First-principles data

Q: What does the RPA on formation and cohesion (on r2SCAN's orbitals) give for orthorhombic WRh (Pmma)?
A: The formation energy in the random phase approximation is -0.16 eV/atom and the E$_{coh}$ (RPA) is 7.20 eV/atom.

Task: estimate the the RPA on formation and cohesion (on r2SCAN's orbitals) result for monoclinic Fe$_{2}$Co$_{5}$ (C2/m) (remark: from ferromagnetic hcp Co).
Answer: formation energy in the random phase approximation -0.04 eV/atom

Task: estimate the the RPA on formation and cohesion (on r2SCAN's orbitals) result for Mn3Ir5 (Cmmm) (remark: from α-Mn).
Answer: formation energy in the random phase approximation -0.31 eV/atom

Task: estimate the the RPA on formation and cohesion (on r2SCAN's orbitals) result for rhombohedral Sc$_{8}$C$_{4}$N (R$\bar{3}$m).
Answer: formation energy in the random phase approximation -0.78 eV/atom and E$_{coh}$ (RPA) 5.75 eV/atom

Q: What does the RPA on formation and cohesion (on r2SCAN's orbitals) give for rhombohedral SnAsTe$_{3}$ (R3m) (remark: from white Sn and grey As)?
A: The formation energy in the random phase approximation is -0.08 eV/atom.

Q: What does the RPA on formation and cohesion (on r2SCAN's orbitals) give for hexagonal CaCu$_{2}$Zn$_{3}$ (P6/mmm)?
A: The formation energy in the random phase approximation is -0.21 eV/atom and the E$_{coh}$ (RPA) is 2.11 eV/atom.

Q: What does the RPA on formation and cohesion (on r2SCAN's orbitals) give for B2 FeCo (remark: from ferromagnetic hcp Co)?
A: The formation energy in the random phase approximation is -0.12 eV/atom.

Task: estimate the the RPA on formation and cohesion (on r2SCAN's orbitals) result for B20 CoGe (P213) (remark: from ferromagnetic hcp Co).
Answer: formation energy in the random phase approximation -0.13 eV/atom

Q: What does the RPA on formation and cohesion (on r2SCAN's orbitals) give for orthorhombic V$_{3}$C$_{2}$ (Cmcm)?
A: The formation energy in the random phase approximation is -0.54 eV/atom.

Task: estimate the the RPA on formation and cohesion (on r2SCAN's orbitals) result for rhombohedral TaNb$_{2}$Be$_{9}$ (R$\bar{3}$m).
Answer: formation energy in the random phase approximation -0.24 eV/atom and E$_{coh}$ (RPA) 4.46 eV/atom

Q: What does the RPA on formation and cohesion (on r2SCAN's orbitals) give for vulcanite CuTe (Pmmn)?
A: The formation energy in the random phase approximation is -0.10 eV/atom and the E$_{coh}$ (RPA) is 2.83 eV/atom.
In experiments on it, the formation enthalpy is -23.5 kJ/mol (give or take 0.016, at 298 K, from the electromotive force of cells) and the cohesive energy is 578 kJ/mol (heats of formation).

Q: What does the RPA on formation and cohesion (on r2SCAN's orbitals) give for orthorhombic FeCo$_{2}$B (Pnma) (remark: from ferromagnetic hcp Co)?
A: The formation energy in the random phase approximation is -0.18 eV/atom.

Q: What does the RPA on formation and cohesion (on r2SCAN's orbitals) give for tetragonal CdIn$_{2}$SnAs$_{4}$ (I$\bar{4}$2m) (remark: from white Sn)?
A: The formation energy in the random phase approximation is -0.24 eV/atom.

Task: estimate the the RPA on formation and cohesion (on r2SCAN's orbitals) result for tetragonal Ti$_{4}$TaN$_{4}$ (I4/m) (remark: from hcp Ti).
Answer: formation energy in the random phase approximation -1.55 eV/atom

Q: What does the RPA on formation and cohesion (on r2SCAN's orbitals) give for tetragonal Sr$_{2}$MgAg$_{2}$ (P4/mbm)?
A: The formation energy in the random phase approximation is -0.21 eV/atom and the E$_{coh}$ (RPA) is 2.19 eV/atom.

Task: estimate the the RPA on formation and cohesion (on r2SCAN's orbitals) result for monoclinic CrP$_{2}$ (C2/m).
Answer: formation energy in the random phase approximation -0.41 eV/atom and E$_{coh}$ (RPA) 3.85 eV/atom

Task: estimate the the RPA on formation and cohesion (on r2SCAN's orbitals) result for Ca2ScO3 (Immm).
Answer: formation energy in the random phase approximation -3.07 eV/atom and E$_{coh}$ (RPA) 5.47 eV/atom

Q: What does the RPA on formation and cohesion (on r2SCAN's orbitals) give for hexagonal Ta$_{2}$Co$_{3}$Si (P6$_{3}$/mmc) (remark: from ferromagnetic hcp Co)?
A: The formation energy in the random phase approximation is -0.44 eV/atom.

Q: What does the RPA on formation and cohesion (on r2SCAN's orbitals) give for monoclinic Ca$_{2}$CuGa (P2$_{1}$/m)?
A: The formation energy in the random phase approximation is -0.26 eV/atom and the E$_{coh}$ (RPA) is 2.53 eV/atom.

Q: What does the RPA on formation and cohesion (on r2SCAN's orbitals) give for rhombohedral ZrNb$_{2}$C$_{2}$ (R$\bar{3}$m) (remark: from hcp Zr)?
A: The formation energy in the random phase approximation is -0.76 eV/atom.

Q: What does the RPA on formation and cohesion (on r2SCAN's orbitals) give for orthorhombic ZrCoP (Pnma) (remark: from hcp Zr and ferromagnetic hcp Co)?
A: The formation energy in the random phase approximation is -1.18 eV/atom.

Task: estimate the the RPA on formation and cohesion (on r2SCAN's orbitals) result for tetragonal barium tetrafluorostannate (remark: from white Sn).
Answer: formation energy in the random phase approximation -3.26 eV/atom

Task: estimate the the RPA on formation and cohesion (on r2SCAN's orbitals) result for GeAsTe2 (P4/mmm).
Answer: formation energy in the random phase approximation 0.12 eV/atom and E$_{coh}$ (RPA) 2.66 eV/atom

Task: estimate the the RPA on formation and cohesion (on r2SCAN's orbitals) result for orthorhombic HfNbC (Pmn2$_{1}$).
Answer: formation energy in the random phase approximation -0.61 eV/atom and E$_{coh}$ (RPA) 7.41 eV/atom